monoclinic VGe2I6 [C2/m]
functional: DFT-LDA
hole effective mass mh* harmonically averaged over directions: 1.129 m_0
largest on-site spin moment: 3.105 μB

In4BP3Sb2 [Cm]
functional: DFT (PBEsol)
formation energy from the elements: -0.01 eV per atom

delafossite AlCuO2 [R-3m]
functional: DFT (PBEsol)
remark: without LO-TO splitting
highest phonon wavenumber at q = 0 (without LO–TO splitting): 752 cm^-1
lab value: highest zone-centre phonon 767 cm⁻¹ (delafossite, powder, Raman spectroscopy)

LaOBr [P4/nmm], at 1.5 GPa
functional: HSE06 hybrid DFT
remark: without LO-TO splitting
highest phonon wavenumber at q = 0 (without LO–TO splitting): 461 cm^-1

rhombohedral indium gallium thallium antimonide InGa3TlSb5 [R3m]
functional: HISS
computed energy gap: 0.00 eV

kesterite SnZnCu2Se4 [I-4], 3 GPa
functional: PET-OMAD-S (machine-learned potential)
volume: 21.7 Å^3/atom
lab value: SnZnCu2Se4 (I-42m) at ambient pressure: volume 22.93 Å³/atom (diffraction)

BaPdO3 [R-3]
functional: DFT (PBEsol)
remark: doubtful
ε(0): 17.1

rhombohedral copper zirconium chloride Cu2ZrCl6 [R-3]
functional: HSE06+D3
computed energy gap: 3.06 eV

tetragonal intermetallic Au2Cu2SnBi [I4mm]
functional: PBEsol+D3(BJ)
computed energy gap: 0.00 eV

cubic intermetallic KSrMgIn [F-43m]
functional: DFT-LDA
DOS near EF (about ±0.2 eV): 0.952 states/eV per atom
⟨vF⟩: 4.349 10⁵ m/s

antifluorite Mg2Si, +2% biaxial strain parallel to (111)
functional: PBEsol on HSE06 bands with spin–orbit coupling
electron mobility (directional average, 300 K): 414.0 cm2/V·s
mean μe in the strained plane at 300 K: 520.5 cm2/V·s
out-of-plane electron mobility at 300 K under in-plane strain: 201.1 cm2/V·s
μh (300 K, directional average): 233.8 cm2/V·s
hole mobility at 300 K averaged over directions in the strained plane: 101.2 cm2/V·s
mobility of holes along the normal to the strained plane at T = 300 K: 498.9 cm2/V·s
lab value: unstrained Mg2Si (antifluorite, Fm-3m): electron mobility 400 cm²/(V s), hole mobility 70 cm²/(V s) (298 K)

BSi2As [I-42d]
functional: vdW-DF2
hole effective mass mh* harmonically averaged over directions: 0.254 m_0

monoclinic Mg2Si2PSbAs2 [C2], -1.5% biaxial strain parallel to (001)
functional: r2SCAN meta-GGA
remark: doubtful
⟨ε∞⟩: 9.253
static refractive index n(0) averaged over directions: 3.042

orthorhombic intermetallic ZrTa5 [Cmmm]
functional: r2SCAN meta-GGA
crystal density: 14.71 g/cm3
average distance from each atom to its closest neighbor: 2.853 Å
a-axis lattice constant: 4.730 Å
b: 10.06 Å
c lattice constant: 4.726 Å
d_avg (Ta site to first-shell neighbours): 3.033 Å

hexagonal hafnium zirconium nitride HfZr2N3 [P-6m2]
functional: HSE12s
computed energy gap: 0.00 eV

BaMgZn2Ga2 [P-3m1]
functional: r2SCAN meta-GGA
formation energy from the elements: -0.34 eV per atom

rhombohedral CdCa2SO6 [R-3]
functional: DFT-LDA
volume: 10.7 Å^3/atom

Hg3ZnSe4 [I-42m]
functional: MACE-MPA-0 (machine-learned potential)
volume: 29.0 Å^3/atom

HfZr2In9 [Fmmm]
functional: PET-OMat-S (machine-learned potential)
volume: 22.8 Å^3/atom

triclinic MgSb4O8 [P-1]
functional: MACE-MPA-0 (machine-learned potential)
bulk modulus K: 75 GPa

trigonal scandium silver sulfide ScAgS2 [P3m1]
functional: SevenNet-0 (machine-learned potential)
formation energy from the elements: -1.23 eV per atom

Ga5AlN6 [Cmmm], +2% biaxial strain in the (001) plane
functional: DFT (PBEsol)
remark: doubtful
⟨ε∞⟩: 7.857
static refractive index n(0) averaged over directions: 2.803

cubic NSe2 [Im-3]
functional: r2SCAN+D3(BJ)
volume: 23.2 Å^3/atom

orthorhombic calcium indium germanide Ca3In2Ge [Cmmm]
functional: PET-MAD-S 1.6 (machine-learned potential)
Voigt–Reuss–Hill shear modulus: 23.51 GPa
modulus of elasticity (Hill average): 58.61 GPa
isotropic Poisson ratio (VRH): 0.246
polycrystalline longitudinal sound velocity: 4.009 km s⁻¹
vt (polycrystal): 2.326 km s⁻¹
Debye temperature (elastic): 256.4 K